Computed values

DFT-HSE06 predicts that SnRu2Hf (Fm-3m) (on the lattice of TiRu2Sn) (remark: doubtful) has a computed Eg^dir of 0.467 eV. r2SCAN+D3(BJ) gives MgSe (P42/mnm) (+1.6% biaxial strain in the (100) plane, other dimensions held) a computed Eg^dir of 3.210 eV. Measurements on unstrained MgSe (zinc blende, F-43m) find a band gap of 4.05 eV (300 K). r2SCANh predicts that ordered Si0.5Ge0.5 (Fmmm) has a computed Eg^dir of 0.821 eV. RS-DDH gives Cd2SeTe (I-42d) (at 2 GPa) a computed Eg^dir of 1.537 eV. DFT-HSE06 predicts that BiCa4TeSBr (I-4m2) has a computed Eg^dir of 1.923 eV. DFT (LDA) predicts that Ca2LiAsO (P4/mmm) (on the lattice of LiCa2PO) (remark: doubtful: the gap is so narrow that the bands may be crossed or inverted) has a computed Eg^dir of 0.131 eV. DFT-r2SCAN predicts that AlIn2P3 (P63mc) has a computed Eg^dir of 1.704 eV. DFT-HSE06 gives BiLuO4 (P2/c) (remark: doubtful) a computed Eg^dir of 2.368 eV, a reciprocal of the direction-averaged inverse hole effective mass of 1.988 mₑ, a Hill-averaged shear modulus GH of 28.51 GPa, an aggregate Young's modulus Y (VRH) of 80.52 GPa, a VRH Poisson's ratio of 0.412 and a polycrystalline longitudinal sound velocity of 4.402 km s⁻¹. DFT-HSE06 gives α-HgS a computed Eg^dir of 2.533 eV. When it is measured, the band gap is 2.1 eV (cinnabar (alpha), direct). DFT-r2SCAN predicts that ordered CdS0.25Se0.25Te0.5 (R3m) (-1% biaxial strain in the (0001) plane) has a computed Eg^dir of 0.461 eV. DFT (LDA) predicts that AgTeO (P1) has a computed Eg^dir of 1.270 eV. DFT-HSE06 predicts that dolomite MgCaC2O6 (R-3) has a computed Eg^dir of 7.725 eV. HSEsol predicts that ordered Cu2Sn0.5Ge0.5S3 (Cm) (+3% biaxial strain in the (100) plane, other dimensions held) has a computed Eg^dir of 0.386 eV. r2SCAN+rVV10 predicts that γ-InSe has a computed Eg^dir of 0.786 eV. As measured, InSe (R3m) has a smallest direct gap of 1.35 eV (rhombohedral). DFT-PBEsol predicts that AlKO2 (Pna21) has a computed Eg^dir of 3.940 eV. DFT-HSE06 gives full-Heusler AlFe2Ta (Fm-3m) a computed Eg^dir of 1.817 eV. vdW-DF3-opt2 gives BiBaNa (P4/nmm) a computed Eg^dir of 0.515 eV. DD-PBE0 gives ordered RbNa0.5Li0.5S (P-4m2) a computed Eg^dir of 4.642 eV. DFT-r2SCAN gives Sc3AlN4 (I4/mmm) (at 2.5 GPa) a computed Eg^dir of 0.754 eV. DFT-HSE06 predicts that Pb3O4 (Pbam) (+4.5% uniaxial strain along [010]) has a computed Eg^dir of 2.543 eV. DFT-HSE06 gives Al2GaAs3 (C2221) a computed Eg^dir of 2.112 eV. CAM-B3LYP gives α-PbO (+1.6% uniaxial strain along [100], other dimensions held) a computed Eg^dir of 5.904 eV. As measured, unstrained PbO (P4/nmm) has a smallest direct gap of 2.84 eV (300 K, optical absorption). r2SCAN+rVV10 predicts that SnBr2 (C2/m) (-1.5% uniaxial strain along [100]) has a computed Eg^dir of 2.318 eV. Measurements on unstrained SnBr2 (Pnma) find a band gap of 3.4 eV. TPSSh gives ordered CdS0.5Se0.25Te0.25 (Cm) a computed Eg^dir of 1.291 eV. DD-r2SCANH gives AlSBr (C2/m) a computed Eg^dir of 5.496 eV. DFT-HSE06 gives InYOSe2 (Aem2) (on the lattice of LaInOSe2) a computed Eg^dir of 1.805 eV. DFT-HSE06 predicts that InLuB2O6 (R-3) has a computed Eg^dir of 6.135 eV. DFT-HSE06 predicts that KN3 (R-3m) (+6.75% shear strain between [1-100] and [11-20]) has a computed Eg^dir of 5.675 eV. DFT-PBEsol gives InSc2YN4 (P4/mmm) a computed Eg^dir of 0.417 eV. r2SCAN0+SOC predicts that HgSrBaSb2 (Cmc21) has a computed Eg^dir of 1.127 eV. DFT-HSE06 predicts that Y2O3 (Pbcn) (at 5 GPa) has a computed Eg^dir of 6.035 eV. Measurements on Y2O3 (cubic, Ia-3) at ambient pressure find a band gap of 5.6 eV. TASK gives ordered SrS0.5Se0.5 (P4/mmm) (-2.25% biaxial strain in the (110) plane, other dimensions held) a computed Eg^dir of 3.746 eV.